UReB4 [Cmmm]; DFT-PBEsol; volume per atom 10.0 Å³ per atom
LiNaAl2Se4 [Fmm2]; DFT-r2SCAN; volume per atom 24.7 Å³ per atom
K2TaAlO6 [Fm-3m], [001] axis strained uniaxially by -1.5%; SOGGA; volume per atom 11.7 Å³ per atom
Mg5Ag6In [Immm]; HISS; volume per atom 18.6 Å³ per atom
B2 NiTi [Pm-3m], under 4 GPa pressure; WC; volume per atom 12.8 Å³ per atom; vs experiment: NiTi (P21/m) at ambient pressure: volume 13.73 Å³/atom (diffraction)
Sc3RuCoAl3Ga [Pm], Pm ordering, 67% unlike pairs; DFT-r2SCAN; volume per atom 16.7 Å³ per atom
PbSiGe6 [I-4], (110)-plane biaxial strain: -0.75%; DFT-PBEsol; volume per atom 24.1 Å³ per atom
BaZnGe2O6 [R-3]; PBEsol+D3(BJ)+U; volume per atom 13.6 Å³ per atom
Li2CaZrAs4 [P4mm], (110)-plane biaxial strain: +0.75%; DFT-r2SCAN; volume per atom 19.3 Å³ per atom
HfSiO4 [I4_1/amd], [110] axis strained uniaxially by -1.5%; DFT-r2SCAN; volume per atom 10.6 Å³ per atom; vs experiment: unstrained HfSiO4 (I41/amd): volume 10.73 Å³/atom (diffraction)
HfMo2Si2C5 [P3m1]; OFR2; volume per atom 12.4 Å³ per atom
LaNiO2 [P4/mmm], under 5 GPa pressure; DFT-r2SCAN; volume per atom 12.8 Å³ per atom
Pt2ZnIn2 [P-3m1], under 8 GPa pressure; rVV10; volume per atom 18.6 Å³ per atom
NiFe3O6 [Cmmm]; DFT-PBEsol (remark: not the ground state; doubtful: the cells may be in different spin or electronic states, so their differences needn't come from the stated change); volume per atom 9.1 Å³ per atom
HfGe2 [Cmcm], +3% uniaxial strain along [100]; DFT-PBEsol; volume per atom 17.7 Å³ per atom; vs experiment: unstrained HfGe2 (Cmcm): volume 18.03 Å³/atom (diffraction)
Ag2MoBr6 [R-3]; rev-vdW-DF2; volume per atom 26.9 Å³ per atom